Computed values

Ta2CoAl3 (#166) (pressurized to 10 GPa) was studied in BEEF-vdW, where its D(E) averaged from about 0.2 eV below to about 0.2 eV above EF equals 0.773 states/eV per atom.
Rb2KNa3F6 (C2) was studied in DFT-HSE06, where its atomic volume equals 17.8 A^3/atom.
Within PET-MAD-S 1.6 (machine-learned potential), PdPtH6 (#148) is found to have an atomic volume of 8.4 A^3/atom.
TaB2 (#59) was studied in rev-vdW-DF2, where its bulk modulus equals 254 GPa. Experimentally, TaB2 (AlB2-type hexagonal, P6/mmm) has a bulk modulus of 336.3 GPa (powder, equation of state from high-pressure X-ray diffraction).
In2SbBi (I-42d) was studied in PET-OMAD-S (machine-learned potential), where its single-crystal elastic constant C44 equals 23.92 GPa, its Hill-averaged Poisson ratio equals 0.288, its longitudinal wave velocity of the polycrystalline aggregate equals 3.069 km s⁻¹, its shear sound speed (polycrystalline) equals 1.675 km s⁻¹ and its elastic-constant Debye temperature TD equals 168.2 K.
Within DFT-HSE06, LaSi2Al2 (#139) (same cell size and shape as LaGa2Al2) is found to have a calculated band gap of 0.00 eV.
Within LAK, FrBr2 (#12) is found to have a harmonic average of the effective mass of holes over crystal directions of 1.010 m0.
CsInBiH (P3m1) was studied in PET-MAD-S 1.6 (machine-learned potential), where its bulk modulus equals 21 GPa.
Within PET-OMat-S+D3(BJ) (machine-learned potential), Mg2SnSiN4 (#121) (-4.5% axial strain in the [100] direction) is found to have an atomic volume of 12.0 A^3/atom.
Ag2LiRhH6 (P-3m1) was studied in DFT (LDA), where its ΔEf equals -0.15 eV atom⁻¹.
Within DFT-r2SCAN, InGeGaSe3 (#42) is found to have a D(E) averaged from about 0.4 eV below to about 0.4 eV above EF of 0.300 states/eV per atom and an ω_max(Γ) of the simulation cell of 176.8 cm^-1.
Within DFT-PBEsol, tetragonal BaO2 (#139) (uniaxial ε_[110] = +1.5%, ε⊥ = 0) is found to have an E(ε) − E(0) of 1.355 meV/atom and an axial stress under uniaxial loading (tensile positive) of 2.150 GPa.
Within r2SCAN+SOC, AlInSbBi (#25) is found to have a ΔEf of -0.12 eV atom⁻¹.
Ti3Ru (#225) was studied in DFT-r2SCAN, where its crystallographic density Dx equals 6.459 g/cm3, its mean nearest-neighbour distance equals 2.734 angstrom, its unit-cell edge length a equals 6.313 angstrom and its smallest separation between any ruthenium atom and another atom equals 2.734 angstrom.
Within DFT-r2SCAN, CaMg3 (#225) is found to have a ΔEf of -0.05 eV atom⁻¹.
Within DFT-r2SCAN, Na3TiCo2O6 (#12) is found to have a ΔEf of -2.05 eV atom⁻¹.
Hf2Si (#140) (uniaxial ε_[110] = +2%, ε⊥ = 0) was studied in DFT-PBEsol, where its D(E) averaged from about 0.2 eV below to about 0.2 eV above EF equals 0.403 states/eV per atom, its E(ε) − E(0) equals 5.947 meV/atom and its axial stress under uniaxial loading (tensile positive) equals 5.149 GPa.
BaCaAg2As2 (#164) (+1% (11-20) biaxial strain) was studied in PET-MAD-S 1.6 (machine-learned potential), where its atomic volume equals 25.2 A^3/atom.
Within HISS, Y2Sc4In2PN (#139) is found to have a bulk modulus of 89 GPa.
In2AlNAs2 (#156) was studied in PET-MAD-S 1.6 (machine-learned potential), where its Hill-averaged shear modulus GH equals 34.31 GPa, its isotropic Young's modulus in the Voigt–Reuss–Hill (VRH) scheme equals 89.43 GPa, its single-crystal elastic constant C11 equals 124.3 GPa, its single-crystal elastic constant C12 equals 48.93 GPa, its single-crystal elastic constant C13 equals 44.79 GPa and its single-crystal elastic constant C33 equals 159.1 GPa.
Ta3NbSe8 (#166) was studied in r2SCAN+D3(BJ), where its ΔEf equals -0.92 eV atom⁻¹.
Within DFT-HSE06, AlGeSb (#164) is found to have an atomic volume of 27.7 A^3/atom.
RbKNaAs (#186) was studied in MS-PBEl, where its calculated direct band gap equals 0.458 eV.
Within HISS, alpha-KrF2 (I4/mmm) (at 6 GPa) is found to have a calculated band gap of 5.94 eV.